| Compound | Symmetry | Method | Theoretical direct band gap with SOC [eV] | experiment |
|---|---|---|---|---|
| Cs2Mg2BiSb | P4mm | r²SCAN+rVV10 | 0.72 | - |
| KTl3F6 | I4/m | r2SCAN meta-GGA | 3.61 | - |
| Rb3Y3HfSe8 | R-3m | r²SCAN+rVV10 | 1.73 | - |
| LiH4IO6·H2O | P-1 | r²SCAN+rVV10 | 3.39 | - |
| Tl2CdSnO6 | R3 | r2SCAN meta-GGA | 0.30 | - |
| BaAlH4I | C2/m | r2SCAN meta-GGA | 3.54 | - |
| SrPtSeO6 | P312 | r2SCAN meta-GGA | 2.49 | - |
| Tl(H2)(SeH) | P21/c | r²SCAN+rVV10 | 2.36 | - |
| Cs2Au2ZrTe4 | C222 | r²SCAN+rVV10 | 1.65 | - |
| SbSBr | Pnma | r²SCAN+rVV10 | 2.01 | band gap = 2.2 eV |
| Tl2WO4 | P-3m1 | r2SCAN meta-GGA | 3.57 | - |
| PtSnS4 | C2/m | r²SCAN+rVV10 | 1.79 | - |
| C8H7F3O6PbS | P-1 | r²SCAN+rVV10 | 2.69 | - |
| Na2LaBiTe4 | P2/m | r²SCAN+rVV10 | 1.20 | - |
| RbSn | I41/acd | r2SCAN meta-GGA | 1.12 | - |
| KBiIF3 | C2/m | r2SCAN meta-GGA | 2.63 | - |
| Ba2GeTe5 | Cm | r²SCAN+rVV10 | 0.48 | - |
| NaPdIO6 | P-31c | r2SCAN meta-GGA | 2.13 | - |
| KTl2RhBr6 | P21/c | r²SCAN+rVV10 | 1.55 | - |
| Ca2HgAsP | Cmc21 | r2SCAN meta-GGA | 0.83 | - |
| P2Te2S9 | Cc | r²SCAN+rVV10 | 1.52 | - |
| TlAgO(SeO4) | C2/c | r2SCAN meta-GGA | 0.82 | - |
| SnPO4 | C2/m | r2SCAN meta-GGA | 3.99 | - |
| CaIr2P2 | P3221 | r2SCAN meta-GGA | 0.37 | - |
| KSe2I4 | P1 | r²SCAN+rVV10 | 1.24 | - |
| Cs3Au2F | Cmcm | r2SCAN meta-GGA | 2.45 | - |
| TaC2H6TeCl5 | Cmc21 | r²SCAN+rVV10 | 1.93 | - |
| Rb2AuSbS4 | Pbcm | r²SCAN+rVV10 | 1.76 | - |
| Rb2LiYSb2 | Ibam | r²SCAN+rVV10 | 1.26 | - |
| C14H10ClN3Pt | C2/c | r²SCAN+rVV10 | 1.98 | - |
| Y2AcIn3Te6 | C2/m | r²SCAN+rVV10 | 0.96 | - |
| CsHg2InCl4 | P1 | r²SCAN+rVV10 | 2.66 | - |